[r2SCAN] AlBe3C3Sc [No. 160]: calculated band gap = 0.76 eV
[HSE06] AlInSe4Zn [No. 160]: calculated band gap = 0.96 eV
[HSE06] NaGaTe2 [I-42d]: calculated band gap = 2.32 eV
[r2SCAN] OsP3Rh5 [No. 119]: calculated band gap = 0.00 eV
[r²SCAN+rVV10] spinel GeN4Sn2: calculated band gap = 1.22 eV
[HSE06] CaCl6Cs2Mg [No. 225]: calculated band gap = 6.84 eV
[HSE06] ZrNCl [P-3m1]: calculated band gap = 2.14 eV [observed: ZrNCl (R-3m): band gap = 2.5 eV]
[HSE06] BeO2Sr [No. 122]: calculated band gap = 6.40 eV
[HSE06] AgF6Ta [No. 132]: calculated band gap = 5.53 eV
[r2SCAN] CuMn4Sb2Sn2 [No. 25]: calculated band gap = 0.00 eV
[HSE06] BaIn2Te4 [No. 66]: calculated band gap = 1.67 eV
[r²SCAN+rVV10] monoclinic CrO4Sr: calculated band gap = 3.11 eV [observed: band gap = 2.44 eV (powder, UV-visible diffuse reflectance)]